formula  space group  system  method  remark  result  experiment
a-InGaO (In:Ga = 1:5)  -  O atom (bonded to 1 In and 2 Ga at 1.87 to 2.12 Å), defect-free, quenched sample 1  LAK on r2SCAN geometries  such values missed their lab check; a learned potential made the glass  ¹⁷O quadrupole coupling constant (C_Q) 5.36 MHz  -
the gas-phase dissociative electron attachment e⁻ + MoO2(NMe2) → MoO2 + NMe2⁻  -  -  B2GP-PLYP-D3(BJ)//ωB97X-D3(BJ)  not checked against measurements  thermochemical threshold at 0 K 3.55 eV  -
CH3CH2CHC* dissociation to CH2CH2CHC* + H* at the (0001) surface of ruthenium  -  -  rev-vdW-DF2  this method missed its lab check  barrier height from the adsorbed reactant to the transition state 0.64 eV  -
bare Mo(110) surface  -  C atom (in CH3; bonded to 3 H, and to 3 Mo of the surface) of the adsorbed product of the step NMe2* → NMe* + CH3* (earlier: NMe2 is adsorbed alone), coverage 0.89 per nm²  r2SCAN ΔSCF on r2SCAN+rVV10 geometries  its lab check passed, but had no case like this; the product may have lower forms  Fermi-referenced C 1s XPS binding energy calibrated to a single measured peak 284.24 eV  -
amorphous mixed oxide of indium, gallium and zinc in the atomic proportions 1:2:1  -  O atom (bonded to 1 In, 1 Ga and 1 Zn; 2.93 Å from the defect) at an O vacancy holding two H (charge +2; as one H on metal and a hydroxyl; the missing O was bonded to 1 In, 2 Ga and 1 Zn; nearest metals Ga at 1.7 Å, Ga at 2.2 Å, In at 2.4 Å, Zn at 2.5 Å and Zn at 3.6 Å)  r2SCAN  not checked against measurements; a learned potential made the glass; without the cell's charged background, about 0.2 eV higher per unit of positive charge; with the core hole its sign may differ  initial-state O 1s core-level shift (CLS) from the mean O binding energy in the defect-free film -0.48 eV; defect-induced initial-state shift in the O 1s binding energy of the same atom 0.00 eV  -
3C-silicon carbide  F-43m, #216  point defect Zn_C  DD-RSH-CAM  -  nearest-neighbor Zn-Si distance (charge state 0) 2.17 Å; Zn displacement from the ideal lattice site, charge state 0 0.06 Å; nearest-neighbor Zn-Si distance (charge state -1) 2.14 Å; Zn displacement from the ideal lattice site, charge state -1 0.04 Å  -
amorphous In-Ga-Zn oxide (In:Ga:Zn = 3:1:2)  -  In atom (bonded to 7 O; 3.87 Å from the defect) at an O vacancy (charge +2; the missing O was bonded to 2 In and 2 Zn; nearest metals Zn at 1.9 Å, In at 2.2 Å, In at 2.3 Å, Zn at 2.5 Å and In at 3.6 Å)  LAK on r2SCAN geometries  such values missed their lab check, which had only other elements; a learned potential made the glass  ¹¹⁵In C_Q -258 MHz  -
amorphous mixed oxide of indium, gallium and zinc in the atomic proportions 1:1:2  -  O atom (bonded to 1 In and 3 Zn; 3.52 Å from the defect) at interstitial H (charge +1; as a hydroxyl; nearest metals Zn at 2.3 Å, In at 2.5 Å, Zn at 2.6 Å, In at 2.7 Å and Zn at 3.2 Å)  LAK on r2SCAN geometries  such values missed their lab check; a learned potential made the glass  ¹⁷O quadrupole coupling constant (C_Q) 1.22 MHz  -
amorphous InGaZnO4 (cooled at 3 K/ps)  -  Ga atom (neighbours O at 1.88, 1.89, 1.92, 1.98 and 2.08 Å; nearest metal Zn at 2.87 Å), defect-free, quenched sample 1  HSE06 ΔSCF on r2SCAN geometries  not checked against measurements; a learned potential made the glass  Ga 2p core-level binding energy shift relative to the Ga average in the defect-free film 0.03 eV  -
amorphous In-Ga oxide (In:Ga = 3:1)  -  O atom (bonded to 2 In and 1 Ga; 3.19 Å from the defect) (the higher in coupling of 2 such) at an O vacancy (charge 0; the missing O was bonded to 3 In and 1 Ga; nearest metals In at 1.9 Å, In at 2.2 Å, In at 2.5 Å, Ga at 3.1 Å and Ga at 3.5 Å)  LAK on r2SCAN geometries  such values missed their lab check; a learned potential made the glass; it may ionize in a larger cell; includes a lasting rearrangement of the glass  ¹⁷O quadrupole coupling constant (C_Q) 4.60 MHz  -
polar orthorhombic (Pca2_1) ZrO2, Nb on 12.5% of cation sites, compensating cation vacancies on 3.12% of cation sites  -  stress-free, one quasi-random Zr27Nb4O64 cell  r2SCAN  not checked against measurements  calculated VBM–CBM gap (counting any defect levels) 3.4 eV  -
InAs:Sn (F-43m, [Sn] = 1.1×10²¹ cm⁻³, 6.25% of the In sublattice)  -  periodic array of neutral dopants, at the undoped r2SCAN+rVV10 lattice, no spin-orbit coupling  r2SCAN  the same calculation in HSE06 missed its lab check; the sampled k-points may miss some valleys  absorption-edge blueshift for the pristine host with as many added electrons and a uniform compensating background 1.555 eV; electron optical effective mass (undoped host, same electron concentration, jellium background) 0.256 m₀; unscreened free-carrier plasma energy of the undoped crystal with as many electrons and a uniform neutralising background 2.45 eV  -
TiN(111) with a mixed O/OH termination (O:OH = 2:1) filling all sites of the next N layer  -  O atom (bonded to C and Hf; accepting an H bond from O; one of 4 alike) of intact adsorbed Hf(OMe)4, coverage 1.08 per nm²  PBEsol ΔSCF on r2SCAN+rVV10 geometries  its lab check passed, but had no case like this; an idealized termination; the hole is probably overscreened in this small cell  Fermi-referenced O 1s XPS binding energy calibrated to a single measured peak 532.77 eV  -
monoclinic hafnium oxide  P2_1/c, #14  point defect N_i, net spin 0 μB at charge +3 and 1 μB at charge +2  HSE06  -  total mass-weighted distortion ΔQ (+3/+2) 2.69 amu^½ Å; largest shift in atomic position between the relaxed +3 and +2 charge states 0.15 Å  -
α-ThSi2-type lanthanum disilicide  -  -  TASK  not checked against measurements  Fermi surface area (both spin channels included) 20.2 Å⁻²; Fermi velocity averaged over the Fermi surface 8.27 ×10⁵ m/s; N(EF) 0.370 states/(eV atom)  -
clean copper (111) surface  -  ordered monolayer of the thiol C18H38S (R-SH → RS* + ½ H2, R = octadecyl), 4.55 molecules per nm², 1 per cell  optB88-vdW on rev-vdW-DF2 geometries  this kind of calculation missed its lab check; without the metal adatoms that real thiolates bind; such changes were mostly too negative; noisy by about 0.05 eV  change in work function after coating (Δφ) -1.02 eV  -
N_O in amorphous In-Ga-Zn-O (In:Ga:Zn = 2:2:1)  -  at an O site originally bonded to Ga at 1.86 Å, In at 2.09 Å, In at 2.23 Å  HSE06 (relaxed in HSE06)  a learned potential made the glass; not checked against measurements, and a related check on crystals missed; one site in one model  (-1/0) charge transition level below the CBM 0.80 eV; acceptor ionization energy (-1/0) 1.99 eV  -
isolated neutral O–Hg atom pair  -  lowest electronic state found, classical scattering by the repulsive part of the potential, by centre-of-mass energy  scalar-relativistic LDA  not checked against measurements  MTCS at 100 eV 3.08 Å²; MTCS at 300 eV 1.89 Å²; MTCS at 1000 eV 0.987 Å²; MTCS at 3000 eV 0.479 Å²  -
monoclinic ZrO2(010) between TiN(001) electrodes with 5.5 more O per nm²  -  N atom (bonded to 1 C at 1.34 Å and 4 Ti at 2.06 to 2.20 Å; bonded to the added C; in the electrode's outer plane) at C on O's site (0.8 Å outside the electrode's outer plane) in a stack  r2SCAN ΔSCF  atoms' shifts narrowly missed their lab check; one small model of the interface; includes a wider rearrangement of the stack; atoms move off their sites  XPS binding energy of N 1s with respect to the Fermi level, calibrated to a single experimental line 397.53 eV; N 1s core-electron binding energy (CEBE) minus its mean inside the electrode without the defect 0.35 eV  -
Au_5 cluster on the bare buckled-dimer Si(100) surface in its p(2×2) cell  -  lowest form found, unreacted with the surface  rev-vdW-DF2  the same calculation in r2SCAN+rVV10 missed its lab check  excess energy per atom relative to the bulk metal -0.08 eV; E_bind per atom, free-atom reference (positive = stable) 3.45 eV  -
barium-doped ZrO2, antipolar orthorhombic phase (Pbca), 3.12% of cation sites doped, 1.56% of oxygen sites vacant as compensation  -  clamped to the polar phase's (001) plane at -1% biaxial strain, in its own lowest orientation, one quasi-random Zr31BaO63 cell  r2SCAN+rVV10  -  mean atomic charge of Ba from Bader analysis 1.53 e; mean atomic charge of Zr from Bader analysis 2.68 e; mean atomic charge of O from Bader analysis -1.34 e  -
decomposition of adsorbed WO(C2H4)Cl3 to adsorbed WOCl3 and adsorbed C2H4 on the W(110) surface  -  -  harmonic transition-state theory on r2SCAN+rVV10//rev-vdW-DF2  the same calculation in rev-vdW-DF2 missed its lab check on barriers; the barrier may be far too high, as the path may not begin at the reactant's lowest pose; only an estimate, as no saddle converged  lg(k_rev/s⁻¹) at 300 °C, site-normalised, unit coverages -6.6  -
interstitial Al in amorphous W64B20N16  -  relaxed from the largest voids, mean over sites  r2SCAN  this method missed its lab check; a learned potential made the glass; other atoms move most in some hops; single hops understate the barrier to diffusion  lowest single-hop migration barrier 1.42 eV; E_sol at the saddle point of the easiest hop, referenced to bulk Al 1.80 eV  -
SiH2OH surface species on an MoSi2(112) slab (tetragonal, Si-terminated)  -  -  RPBE//rev-vdW-DF2  the same calculation in rev-vdW-DF2 missed its lab check  formation energy E_f with respect to gaseous H2O, SiH4 and H2 -0.84 eV  -
cobalt aluminide  Pm-3m, #221  free-standing (111) slab, 0.41 nm thick,, 5 atomic layers, both faces Al-terminated  RPBE on rescaled PBEsol geometries  -  N(EF) 1.83 states/(eV atom)  -
an interstitial O2 molecule in amorphous In-Ga-Zn oxide (In:Ga:Zn = 10:1:1)  -  at a site beside a void where it rests at charge 0 as a triplet O2 molecule, with O bonded to In at 2.61 Å, and O bonded to Zn at 2.40 Å  DD-PBE0  a learned potential made the glass; not checked against measurements, and a related check on crystals missed; one site in one model  correlation energy U including structural relaxation 0.14 eV  -
zinc-blende copper(I) bromide  -  -  rev-vdW-DF2  -  mean atomic volume 23 Å^3/atom  volume 23.09 Å³/atom (diffraction)
w-Ga0.75Sc0.25N:In with In at 16.7% of cation sites  -  stress-free, one quasi-random Ga28Sc12In8N48 cell  HSE06  this method missed its lab check  calculated VBM–CBM gap (counting any defect levels) 3.0 eV  -
HZO  Pc, #7  O_i–W_Hf center, polar orthorhombic phase, Hf and Zr in alternate (001) planes, charge 0, on the O site with 2 Hf at 2.04 to 2.13 Å and 1 Zr at 2.17 Å, atom: Zr with 8 O at 2.01 to 2.39 Å, 2.4 Å from the defect  r2SCAN  -  ground-state Bader charge of Zr 2.68 e; Δq_Bader(Zr) relative to the pristine bulk 0.01 e  -
reaction CrCl4(g) + e⁻ → CrCl3⁻(g) + Cl(g)  -  -  PBE0-D3(BJ)//ωB97X-D3(BJ)  not checked against measurements  thermochemical threshold at 0 K -1.19 eV  -
amorphous mixed oxide of indium, gallium and zinc in the atomic proportions 5:1:3  -  O atom (bonded to 3 In and 2 Zn; to 2 In and 2 Zn without the defect; 2.80 Å from the defect) at an O vacancy holding one H (charge +1; as H on metal; the missing O was bonded to 3 In and 1 Zn; nearest metals Zn at 1.6 Å, In at 2.1 Å, In at 2.6 Å, Zn at 3.0 Å and In at 3.0 Å)  r2SCAN  not checked against measurements; a learned potential made the glass; without the cell's charged background, about 0.2 eV higher per unit of positive charge; with the core hole its sign may differ  initial-state O 1s core-level shift (CLS) from the mean O binding energy in the defect-free film 0.42 eV; defect-induced initial-state shift in the O 1s binding energy of the same atom 0.42 eV  -
β-silicon nitride  P6_3/m, #176  point defect Os_Si, in its lowest form at each charge  r2SCAN  the supercell may bias an open shell's anisotropy; not checked against measurements  lowest principal value of the defect elastic dipole, q = +1, Fermi energy at the valence-band maximum (expansion positive) 5.4 eV; intermediate principal value of the elastic dipole tensor (positive = expansive) for charge state +1, Fermi level at the VBM 13.8 eV; highest principal component of the elastic dipole tensor, P_max (charge state +1, Fermi level at the valence band maximum, positive for expansion of the host) 14.8 eV  -